In3PSb2 in #44 by DFT (LDA) → V/N 30.5 Å3/atom
Mg3Zn4S7 in #160 by PET-OMat-S (machine-learned potential) → heat of formation -1.07 eV atom⁻¹
rock-salt InP in Fm-3m, -1% biaxial strain in the (110) plane by DFT-r2SCAN → V/N 20.5 Å3/atom [experiment: unstrained InP (F-43m): volume = 25.27 Å³/atom (diffraction)]
CaCdCu4O6 in #25 by DFT-r2SCAN → lowest Γ-point phonon frequency excluding acoustic modes (imaginary reported as negative) 74.35 cm⁻¹
Y2Pt3PdZn2 in #156 by DFT-PBEsol → bulk modulus B 134 GPa
ordered YCoSi0.75Ge0.25 in #107 by DFT (LDA) → density of states within about 0.4 eV of the Fermi energy 0.859 states/eV per atom
SrRhAs in #194 by DFT-r2SCAN → density 6.357 g/cm³, avg. NN distance r_NN 2.719 Å, unit-cell parameter a 4.182 Å, unit-cell edge length c 9.156 Å, ⟨d_NN⟩ (Rh site, 3-fold coordination) 2.414 Å
InGaY2N4 in R3m, +3.6% uniaxial strain along [11-20] by DFT-r2SCAN → V/N 16.0 Å3/atom
Mg3ZrIr4 in P4/mmm by SevenNet-0 (machine-learned potential) (remark: without LO-TO splitting) → maximum zone-center phonon frequency (no LO-TO splitting) 322 cm⁻¹
chalcopyrite ZnGeAs2 in I-42d, -3% uniaxial strain along [100], other dimensions held by DFT-HSE06 (remark: without LO-TO splitting) → maximum zone-center phonon frequency (no LO-TO splitting) 288 cm⁻¹ [experiment: unstrained ZnGeAs2 (I-42d): highest zone-centre phonon = 276 cm⁻¹ (room-temperature micro-Raman)]
ordered YSc0.5In0.5N2 in #65, uniaxial ε_[010] = -3%, ε_⊥ = 0 by DFT-r2SCAN → strain energy E_s 13.12 meV per atom, uniaxial stress σ (positive in tension) -10.70 GPa
HfInS in #129 by DFT-r2SCAN → density of states within about 0.2 eV of the Fermi energy 0.349 states/eV per atom, Drude plasma energy ħω_p averaged over directions 4.673 eV, bare in-plane plasma frequency ω_p,ab 5.554 eV, bare c-axis plasma frequency ω_p,c 1.953 eV, direction-averaged resistivity scaling figure of merit (ρ_0λ) 17.46 10⁻¹⁶ Ω m², ab-plane ρ × λ 13.22 10⁻¹⁶ Ω m²